First-principles data

Formula; Symmetry; System; observed; Method; Atomic volume [A^3/atom]
ZnRb2GeSe4; P4/nbm; -; -; BEEF-vdW; 30.6
Ag-Cu-Bi compound AgCuBi; I4/mmm; +1.2% axial strain in the [100] direction; -; r²SCAN; 20.3
hcp Y; -; -; volume = 33.18 Å³/atom (diffraction); PBEsol; 31.3
CdZn2Pb3S3Se3; Cm; -; -; r²SCAN; 28.1
KNaCeCl6 (potassium sodium cerium chloride); Cm; -; -; MACE-MPA-0 (machine-learned potential); 33.6
WMo10; C2/m; -; -; PBEsol; 15.4
Zr-Co-Cu compound Zr3Co2Cu; Cmmm; -; -; r²SCAN; 16.3
Al5Ga3N7As; R3m; -; -; r²SCAN; 11.9
TaW2SiMo2; I4/mmm; -; -; LDA; 15.0
Pb4Zn2Se3Te3; Cm; at 1.5 GPa; -; PBEsol; 28.1
GaIn7P2As6; Pmm2; +1% equibiaxial strain in (001); -; PET-OMat-S (machine-learned potential); 28.4
Ca3Mn2CoRu3Sb6; F222; -; -; MACE-MPA-0 (machine-learned potential); 21.4
33R-SiC; R3m; -; SiC (P3m1): volume = 10.34 Å³/atom (diffraction); Vashishta (force field); 10.3
Ir-Rh-Ni compound Ir7RhNi2; P3m1; +1.5% axial strain in the [0001] direction; -; PBEsol; 13.5
Mo2ZnO4; Fd-3m; -0.75% uniaxial strain along [110]; -; r²SCAN; 11.1
Fe-Co-Pt compound Fe9Co2Pt; P4/mmm; -; -; LDA; 11.1
Zr-Nb-Hg compound ZrNbHg6; Amm2; -; -; PET-MAD-S 1.6 (machine-learned potential); 20.7
Y2SnGeO7; Cm; -; -; PBEsol; 14.8
C28H18N2O2; P2_1/c; under 3 GPa pressure; C28H18N2O2 (P21/c) at ambient pressure: volume = 9.75 Å³/atom (296 K, diffraction); optPBE-vdW; 8.4
TaTi3P4 (tantalum titanium phosphide); C2; under 16 GPa pressure; -; PET-OMat-S (machine-learned potential); 14.2
Mo-Ru compound Mo2Ru5; R-3m; -; -; PBEsol; 14.0
Sn3Si3C4Ge2; Pmm2; -; -; r²SCAN; 16.4
Fe-Ir-Rh compound FeIr2Rh; I-4m2; -; -; LDA; 12.9
RbAgSiCl6; P312; -; -; PBEsol+D3(BJ); 27.0